{"formula": "Pb2V2O5(SeO3)2", "sg": "No. 2", "xc": "r2SCAN+rVV10", "formation energy [eV/atom]": -1.74}
{"formula": "CdCl2", "sg": "No. 166", "xc": "DFT (LDA)", "formation energy [eV/atom]": -1.26, "measured": "formation enthalpy = -391.5 kJ/mol, or -1.353 eV/atom (298 K)"}
{"formula": "Tl2O", "sg": "No. 166", "xc": "AM05", "volume [Å³/atom]": 23.3, "measured": "volume = 22.51 Å³/atom (diffraction)"}
{"formula": "CsCl-type TmCd", "xc": "PBE+D3", "elastic constant C33 [GPa]": 86.1, "elastic constant C44 [GPa]": 50.8, "elastic constant C66 [GPa]": 50.8}